First-principles data

| Formula | Symmetry | Case | Theory | Remark | Result | experiment |
|---|---|---|---|---|---|---|
| Ni₂Cu₁₃ | P1̄ | - | PET-OMat-S (machine-learned potential) | - | volume 11.6 Å³ per atom | - |
| MoVSe₂Te₂ | P6̄m2 | Sb_V center, 1 of 4 replaced | HSE06+D3(BJ) | - | net spin moment of the cell 3.792 μB; largest spin moment on one atom 1.551 μB | - |
| LiO | Pnma | (001) surface, 6.2 Å film | DFT-PBEsol | - | surface energy 0.94 J/m² | - |
| TlGeI₃ | Pnma | V_Ge× center, 40-atom simulation cell, with respect to the elemental phases | r2SCAN+SOC | doubtful: it includes the strain energy of another functional's geometry | formation energy 1.53 eV | - |
| KSnBr₃ | Cmcm | - | DFT (LDA) | doubtful: it includes the strain energy of another functional's geometry | formation energy -1.47 eV per atom | - |
| NbAs₂ | C2/m | Cu_As center (8-fold site), 1 of 24 replaced | r2SCAN+rVV10 | - | substitution energy 2.70 eV | - |
| Sc₂Pd₈Te | P4/mmm | Y_Sc center, 1 of 6 replaced | PET-OMAD-S (machine-learned potential) | - | substitution energy 0.07 eV | - |
| (112̄0) InAl₃P₂Sb₂ surface | R3m | d_slab = 10.5 Å | vdW-DF2 | doubtful: it includes the strain energy of another functional's geometry | surface energy 0.51 J/m² | - |
| rock-salt SnTe | Fm-3m | - | r2SCAN+rVV10 | - | volume 31.7 Å³ per atom | volume = 31.11 Å³/atom (diffraction) |
| spinel GeCu₂O₄ | I4₁/amd | Se_O center, 1 of 16 replaced | DFT-HSE06 | - | calculated widest gap near the Fermi level 2.131 eV; calculated gap between filled and empty levels 2.131 eV; net spin moment of the cell 0.000 μB; largest spin moment on one atom 0.759 μB | - |
| (112̄0) LaCu₂InO₄ surface | P3̄m1 | d_slab = 9.0 Å | DFT-HSE06 | - | mean distance to the nearest neighbour 1.917 Å; distance between the film's outermost nuclei 7.583 Å; shortest distance between two atoms 1.802 Å | - |
| (101̄0) WCo₅ surface | P6̄2m | d_slab = 11.3 Å | GAM | - | density of states within about 0.2 eV of the Fermi level 1.244 states/eV per atom; spin polarisation near the Fermi level -41.45 %; largest spin moment on one atom 1.676 μB | - |
| WO₃ | P4/nmm | Ir_W center, 1 of 8 replaced | AM05 | doubtful: the moment doesn't fit the electron count, so bands are partly filled on this k-mesh | calculated widest gap near the Fermi level 0.652 eV; calculated gap between filled and empty levels 0.000 eV | WO3 (P21/c): band gap = 2.6 eV (n-type) |
| Sc₂GaAlN₄ | Cm | Si_Al center, 1 of 4 replaced | r2SCAN+D3(BJ)-ATM | - | calculated widest gap near the Fermi level 1.900 eV; calculated gap between filled and empty levels 0.122 eV | - |
| Hf5Zn | Cmmm | - | DFT-PBEsol | - | formation energy -0.03 eV per atom | - |
| (1 0 0) V₈N surface | P4₂/mnm | d_slab = 4.3 Å | DFT-r2SCAN | - | work function 4.62 eV | - |
| InGa₃Se₄ | Cm | 2D form, 1L nanosheet | SCAN+rVV10 | doubtful: it includes the strain energy of another functional's geometry | formation energy -0.55 eV per atom | - |
| Ta2Co5NiAl4 | I4/mmm | - | N12 | - | formation energy -0.54 eV per atom | - |
| CaPtPdGa₂ | I4̄m2 | V_Ca× center, 25 atoms/cell | DFT-HSE06 | - | density of states within about 0.4 eV of the Fermi level 0.375 states/eV per atom | - |
| CaAuAl | P6̄2m | - | SOGGA | - | formation energy -0.61 eV per atom | - |
| BaAu₂AlSn | Cmme | Ge_Sn center, 1 of 6 replaced | BEEF-vdW | doubtful: it includes the strain energy of another functional's geometry | substitution energy 0.43 eV | - |
| Ni₃Cu | Cmmm | V_Ni× center (next to 4 Cu and 8 Ni), 32 atoms/cell | DFT-PBEsol | - | mean outward shift of the defect site's first shell of neighbours -0.022 Å; largest shift of a host atom 0.047 Å | - |
| LiNi2Si | Fm-3m | Sb substituting for Si, 1 in 8 | AM05 | doubtful: it includes the strain energy of another functional's geometry | substitution energy 1.20 eV | - |
| PdNiGe | P31m | Sn_Ge center (next to 6 Ni and 3 Pd), 1 of 9 replaced | PET-OMAD-S (machine-learned potential) | - | substitution energy 0.91 eV | - |
| (112̄0) NaRhSe₂ surface | R3̄m | d_slab = 9.4 Å | DFT-HSE06 | - | electron affinity 4.21 eV | - |
| Ta5VPt2 | P-4m2 | Pd substituting for Pt, 1 in 8 | r2SCAN+D3(BJ)-ATM | doubtful: it includes the strain energy of another functional's geometry | substitution energy 1.22 eV | - |
| Cu₄SiGeS₆ | P1 | - | DFT-HSE06 | - | mean distance from Ge to its 4 nearest neighbours 2.248 Å | - |
| TiVMo2N4 | P3m1 | (11-20) surface, 7.0 Å film | MACE-MPA-0 (machine-learned potential) | - | surface energy 1.89 J/m² | - |
| CaLa2Ni2 | Cmmm | (100) surface, 8.3 Å film | r2SCAN+rVV10 | - | surface energy 0.89 J/m² | - |
| Hf₄ZrS₈Te₂ | P3m1 | V_S× center (site 4 of 8), 45-atom simulation cell, with respect to the elemental phases | PET-OMAD-S (machine-learned potential) | doubtful: it includes the strain energy of another functional's geometry | formation energy 3.39 eV | - |
| Ga3AlP3As | Pmm2 | (100) surface, 9.7 Å film | DFT (LDA) | doubtful: it includes the strain energy of another functional's geometry | surface energy 0.96 J/m² | - |
| SnGeSi₁₄ | P1 | V_Si× center (site 11 of 14), 48-atom simulation cell, with respect to the elemental phases | BEEF-vdW | doubtful: it includes the strain energy of another functional's geometry | formation energy 3.36 eV | - |